DFT results

formula	space group	case	theory	remark	result	experiment
tetragonal SrCa2LaNi	P4/mmm	under biaxial strain of -0.75% in the (100) plane	vdW-DF-cx	-	density of electronic states g(E) within roughly 0.2 eV on either side of the Fermi level 0.764 states/eV per atom; energy relative to the unstrained structure 0.804 meV per atom; average in-plane stress (tensile positive) -0.494 GPa	-
tetragonal HgS	P42/mnm	-	r²SCAN+D3(BJ)-ATM	-	average volume per atom 27.0 Å^3/atom	HgS (F-43m): volume = 25.05 Å³/atom (diffraction)
tetragonal MnCu8	I4/mmm	-	DFT-PBEsol	not the ground state	single-crystal elastic constant C13 141.4 GPa; single-crystal elastic constant C33 188.6 GPa; single-crystal elastic constant C44 89.49 GPa; largest local magnetic moment (spin contribution) 3.551 μ_B; Poisson's ratio (Voigt–Reuss–Hill average) 0.345; vL (polycrystal) 5.069 km s⁻¹	-
Ti3RuPd4	P4/mmm	-	DFT-PBEsol	without LO-TO splitting	ω_max(Γ) 303 cm^-1	-
tetragonal Pd2Cu2InSn	I4mm	under biaxial strain of +1.6% in the (110) plane	PET-OMAD-S (machine-learned potential)	-	average volume per atom 16.6 Å^3/atom	-
orthorhombic Al3As2Bi	Imm2	-	DFT-r2SCAN	-	average volume per atom 25.6 Å^3/atom	-
CaSnO3	Imma	-	DFT (LDA)	-	computed band gap 2.30 eV	CaSnO3 (orthorhombic perovskite, Pnma): band gap = 4.4 eV
cubic LiTiRhPb	F-43m	-	DFT-r2SCAN	without LO-TO splitting	ω_max(Γ) 380 cm^-1	-
tetragonal AgCu2SbTe4	I-42m	-	DFT-PBEsol	-	lowest optical-branch frequency at the BZ center (negative for an imaginary mode) 39.02 cm^-1; lattice thermal conductivity (κxx + κyy + κzz)/3 at 300 K 3.091 W m⁻¹ K⁻¹; 300 K lattice thermal conductivity (LTC) transverse to the c axis 3.294 W m⁻¹ K⁻¹; lattice contribution to the c-axis thermal conductivity at 300 K 2.683 W m⁻¹ K⁻¹; average lattice thermal conductivity of the isotopically pure crystal at 300 K 3.116 W m⁻¹ K⁻¹	-
1T-HfSe2	P-3m1	under 6 GPa	PET-OMat-S+D3(BJ) (machine-learned potential)	-	average volume per atom 21.7 Å^3/atom	-
orthorhombic ordered CdSe0.5S0.5	Cmmm	-	GAM	doubtful	average ε∞ 6.113; long-wavelength index of refraction (isotropic average) 2.473	CdSe0.5S0.5 (alloy, P63mc): refractive index = 2.35 (film, transmission)
hexagonal KNbTe2	P-6m2	-	PBEsol+DMFT	-	computed band gap 0.60 eV	-
trigonal Ca2MgSe3	P-3m1	-	DFT (LDA)	-	direction-averaged hole mass mh (harmonic mean) 0.375 m₀	-
orthorhombic NaAg2Cl3	Immm	-	DFT-r2SCAN	-	ΔHf -1.04 eV atom⁻¹	-
rhombohedral Pb3MgZnTe5	R3m	-	rev-vdW-DF2	-	average volume per atom 31.8 Å^3/atom	-
triclinic ZnTlAlSeTe3	P1	-	DFT (LDA)	-	average volume per atom 29.5 Å^3/atom	-
TaZrCN	R3m	-	DFT-r2SCAN	-	density of electronic states g(E) within roughly 0.2 eV on either side of the Fermi level 0.293 states/eV per atom; avg. Fermi velocity vF 7.600 10⁵ m/s; Drude plasma energy ħω_p averaged over directions 6.720 eV; intraband plasma frequency ωp (E ∥ ab) 7.329 eV; Drude ħω_p (c-axis component) 5.296 eV; orientation-averaged ρλ product 9.419 10⁻¹⁶ Ω m²	-
orthorhombic AgTlTe	Pnma	-	DFT-PBEsol	-	compression modulus 46 GPa	-
InGeTe	R-3m	-	rVV10	-	average volume per atom 32.7 Å^3/atom	-
orthorhombic ordered Sr2Al0.5Ga1.5O5	Fmm2	-	r²SCAN+rVV10	-	ΔHf -2.77 eV atom⁻¹	-
tetragonal BaPtCd3	I4mm	in the BaPtIn3 lattice	r²SCAN+D3(BJ)	-	density of electronic states g(E) within roughly 0.2 eV on either side of the Fermi level 0.499 states/eV per atom	-
tetragonal Ti4MoCo5	P4/mmm	-	DFT-r2SCAN	-	density of electronic states g(E) within roughly 0.2 eV on either side of the Fermi level 0.668 states/eV per atom; degree of spin polarisation around EF 40.30 %; largest local magnetic moment (spin contribution) 1.359 μ_B	-
Zr2AgAl	P4/mmm	+0.5% uniaxial strain along [110]	DFT (LDA)	doubtful: the average over energy may be far from the value at the Fermi level itself, and can even change the other way	density of electronic states g(E) within roughly 0.2 eV on either side of the Fermi level 0.835 states/eV per atom	-
rhombohedral Cs3Au3P2	R-3m	+2.25% axial strain along [11-20] at fixed cross-section	DFT-PBEsol	without LO-TO splitting	ω_max(Γ) 313 cm^-1	-
Z-phase NbCrN	-	-2% [001] uniaxial strain	DFT (LDA)	-	average volume per atom 10.6 Å^3/atom	unstrained NbCrN (P4/nmm): volume = 11.36 Å³/atom (diffraction)
BaCaNi2Si2	P4mm	-	DFT-PBEsol	-	bulk resistivity at room temperature 33.3 μΩ cm	-
tetragonal YZr2Au	P4mm	-	MACE-MPA-0 (machine-learned potential)	-	polycrystalline shear modulus in the Voigt-Reuss-Hill approximation 34.26 GPa; Young's modulus (Voigt–Reuss–Hill average) 89.55 GPa; single-crystal elastic constant C11 128.4 GPa; single-crystal elastic constant C12 36.84 GPa; single-crystal elastic constant C13 64.47 GPa; single-crystal elastic constant C33 108.1 GPa	-
inverse Heusler Mn2RuSn	F-43m	under biaxial strain of -1% in the (111) plane	SevenNet-l3i5 (machine-learned potential)	-	energy relative to the unstrained structure 0.916 meV per atom; average in-plane stress (tensile positive) -0.969 GPa	-
cubic Ti3AlCo4	Im-3m	-	r²SCAN+SOC	doubtful	energy relative to the composition-weighted average of TiCo and AlCo in their Pm-3m forms -23.75 meV per atom	-
orthorhombic BaS3	Aea2	+2.4% axial strain along [010] at fixed cross-section	DFT-PBEsol	-	lowest optical-branch frequency at the BZ center (negative for an imaginary mode) 46.31 cm^-1	-
hexagonal CuAl5	P-62m	-	DFT-HSE06	-	density of electronic states g(E) within roughly 0.2 eV on either side of the Fermi level 0.326 states/eV per atom	-
rhombohedral Sr2NaO2Br	R-3m	-	SevenNet-l3i5 (machine-learned potential)	-	lowest optical-branch frequency at the BZ center (negative for an imaginary mode) 37.34 cm^-1	-